Q: What does PBEsol+D3(BJ) give for Sr2Zn4AlGaGe2 (Amm2) (remark: doubtful: it includes the strain energy of another functional's geometry)?
A: The formation enthalpy is -0.38 eV per atom.

Task: estimate the WC result for Lu2PtO2 (I4/mmm).
Answer: formation enthalpy -2.66 eV per atom

Task: estimate the rMS-RPBEl result for CdZn7S7Se (P3m1) (remark: doubtful: it includes the strain energy of another functional's geometry).
Answer: formation enthalpy -0.65 eV per atom

Q: What does PET-OMat-S (machine-learned potential) give for Ga₄NP₂As (Pmm2, orthorhombic)?
A: The formation enthalpy is -0.26 eV per atom.

Q: What does DFT (r2SCAN) give for TlInSe₂ (R3m, rhombohedral)?
A: The formation enthalpy is -0.65 eV per atom.

Task: estimate the DFT (PBEsol) result for Nb2Ge3 (I4/mmm).
Answer: formation enthalpy -0.28 eV per atom

Task: estimate the MS2 result for MgSr₂Sb₂ (P3̄m1, trigonal) (remark: doubtful: it includes the strain energy of another functional's geometry).
Answer: formation enthalpy -0.70 eV per atom

Q: What does hybrid DFT (HSE06) give for ordered In₀.₂₅Al₀.₂₅Ga₀.₅P₀.₂₅Sb₀.₇₅ (Cm, monoclinic)?
A: The formation enthalpy is -0.26 eV per atom.

Task: estimate the DFT (LDA) result for L21 MnFe₂Ga (Fm3̄m, cubic) (remark: not the ground state).
Answer: formation enthalpy -0.17 eV per atom

Task: estimate the RPA@r2SCAN result for cubic LaH₂.
Answer: formation enthalpy -0.66 eV per atom
Measurements on it find a formation enthalpy of -208 kJ/mol, or -0.719 eV per atom (roughly).

Task: estimate the AM05 result for KLi₂Sb (Fm3̄m, cubic).
Answer: formation enthalpy -0.47 eV per atom

Task: estimate the TPSS result for ordered Mg₁.₅Cd₀.₅BeTe₃ (Cm, monoclinic) (remark: doubtful: it includes the strain energy of another functional's geometry).
Answer: formation enthalpy -0.61 eV per atom

Q: What does LAK give for CaCoS2O8 (C2/m) (remark: doubtful: it includes the strain energy of another functional's geometry)?
A: The formation enthalpy is -2.02 eV per atom.

Q: What does r2SCAN+SOC give for Pt₂Zn₂Ge (P3̄m1, trigonal)?
A: The formation enthalpy is -0.38 eV per atom.

Task: estimate the MACE-MPA-0 (machine-learned potential) result for Sr₂AgCuSe₄ (C2/m, monoclinic).
Answer: formation enthalpy -0.95 eV per atom

Q: What does DFT (PBEsol) give for ordered ScRhTe₀.₂₅S₀.₇₅ (P4̄3m, cubic)?
A: The formation enthalpy is -1.04 eV per atom.

Q: What does DFT (r2SCAN) give for AgMn2GaTe4 (I-42m) (remark: not the ground state)?
A: The formation enthalpy is -0.45 eV per atom.

Q: What does hybrid DFT (HSE06) give for B7P2As3Sb2 (R3m)?
A: The formation enthalpy is 0.00 eV per atom.

Q: What does DFT (r2SCAN) give for Mg2CdZn3S6 (P3m1)?
A: The formation enthalpy is -1.01 eV per atom.

Q: What does r2SCAN+SOC give for ordered PbS₀.₂₅Se₀.₂₅Te₀.₅ (Pmm2, orthorhombic)?
A: The formation enthalpy is -0.47 eV per atom.

Task: estimate the MACE-MPA-0 (machine-learned potential) result for MgZnGa (I4mm, tetragonal).
Answer: formation enthalpy -0.06 eV per atom

Task: estimate the WC result for ZnInGaTe₄ (I4̄, tetragonal).
Answer: formation enthalpy -0.33 eV per atom

Q: What does rev-vdW-DF2 give for Rh₃Pt (I4/mmm, tetragonal)?
A: The formation enthalpy is -0.03 eV per atom.

Q: What does TM give for LaIrP (P6₃/mmc, hexagonal)?
A: The formation enthalpy is -1.12 eV per atom.

Task: estimate the PET-OMAD-S (machine-learned potential) result for Ca₂Mg₃InZn₄ (C222, orthorhombic).
Answer: formation enthalpy -0.20 eV per atom

Q: What does DFT (PBEsol) give for Cu₃ScAl₂O₆ (C2/m, monoclinic)?
A: The formation enthalpy is -2.22 eV per atom.

Q: What does DFT (PBEsol) give for Cu5In (P-6m2)?
A: The formation enthalpy is 0.22 eV per atom.

Task: estimate the rev-vdW-DF2 result for Si5GeP8 (Cc) (remark: doubtful: it includes the strain energy of another functional's geometry).
Answer: formation enthalpy 0.03 eV per atom

Task: estimate the DFT (PBEsol) result for ZnSiP₂ (Cm, monoclinic).
Answer: formation enthalpy -0.27 eV per atom
Measurements on ZnSiP2 (I-42d) find a formation enthalpy of -123.9 kJ/mol.

Q: What does MACE-MPA-0 (machine-learned potential) give for Sr₆InGa₂Si₃ (C2, monoclinic)?
A: The formation enthalpy is -0.44 eV per atom.

Task: estimate the rev-vdW-DF2 result for Mg₂Co₃As (R3̄m, rhombohedral).
Answer: formation enthalpy -0.20 eV per atom

Task: estimate the DFT (r2SCAN) result for ordered Ba₂AsCl₀.₅Br₀.₅ (P2/m, monoclinic).
Answer: formation enthalpy -1.97 eV per atom